First-principles data

- rhombohedral KNa$_2$LaI$_6$ (space group R3), +1.5% biaxial strain in (0001), no Poisson relaxation: DFT-PBEsol (remark: without LO-TO splitting) maximum zone-center phonon frequency (no LO-TO splitting) 146 1/cm
- triclinic Mg$_2$AsP$_7$ (space group P1): PET-MAD-S 1.6 (machine-learned potential) (remark: without LO-TO splitting) maximum zone-center phonon frequency (no LO-TO splitting) 456 1/cm
- orthorhombic Ba$_2$Pt$_3$Ga (space group Pmm2): PET-OMat-S (machine-learned potential) (remark: without LO-TO splitting) maximum zone-center phonon frequency (no LO-TO splitting) 191 1/cm
- tetragonal KMgSb (space group P4/nmm): DFT-PBEsol (remark: without LO-TO splitting) maximum zone-center phonon frequency (no LO-TO splitting) 266 1/cm
- rhombohedral Ga$_7$P$_6$Sb (space group R3m): DFT-PBEsol (remark: without LO-TO splitting) maximum zone-center phonon frequency (no LO-TO splitting) 372 1/cm
- rhombohedral Ga$_2$NP (space group R3m): SevenNet-0 (machine-learned potential) (remark: without LO-TO splitting) maximum zone-center phonon frequency (no LO-TO splitting) 485 1/cm
- tetragonal Ta$_5$Pd$_2$ (space group I4/mmm), +2.4% biaxial strain in (001), no Poisson relaxation: DFT-r2SCAN (remark: without LO-TO splitting) maximum zone-center phonon frequency (no LO-TO splitting) 172 1/cm
- tetragonal LaInAl$_3$ (space group I4mm): DFT-PBEsol (remark: without LO-TO splitting) maximum zone-center phonon frequency (no LO-TO splitting) 333 1/cm
- ScTi2InC (space group P4/mmm): N12 (remark: without LO-TO splitting) maximum zone-center phonon frequency (no LO-TO splitting) 643 1/cm
- monoclinic BaSr$_2$Mg$_2$O$_5$ (space group C2/m): DFT-HSE06 (remark: without LO-TO splitting) maximum zone-center phonon frequency (no LO-TO splitting) 497 1/cm
- Cu3AsS4 (space group I-42m): MACE-MPA-0 (machine-learned potential) (remark: without LO-TO splitting) maximum zone-center phonon frequency (no LO-TO splitting) 288 1/cm
- orthorhombic SrCa$_2$SiCl$_2$ (space group Immm): rVV10 (remark: without LO-TO splitting) maximum zone-center phonon frequency (no LO-TO splitting) 280 1/cm
- tetragonal HfThI$_8$ (space group I-4m2): PET-MAD-S 1.6 (machine-learned potential) (remark: without LO-TO splitting) maximum zone-center phonon frequency (no LO-TO splitting) 161 1/cm
- trigonal CsKSbH (space group P3m1): MACE-MPA-0 (machine-learned potential) (remark: without LO-TO splitting) maximum zone-center phonon frequency (no LO-TO splitting) 1607 1/cm
- tetragonal Cs$_2$PbCl$_4$Br$_2$ (space group I4/mmm), in the Cs$_2$GeCl$_4$Br$_2$ lattice: DFT-PBEsol (remark: without LO-TO splitting) maximum zone-center phonon frequency (no LO-TO splitting) 247 1/cm
- hexagonal aluminium nitride (space group P6$_3$/mmc): PET-OMat-S (machine-learned potential) (remark: without LO-TO splitting) maximum zone-center phonon frequency (no LO-TO splitting) 767 1/cm [experimental value: AlN (F-43m): highest zone-centre phonon = 646 cm⁻¹ (film, infrared spectroscopic ellipsometry)]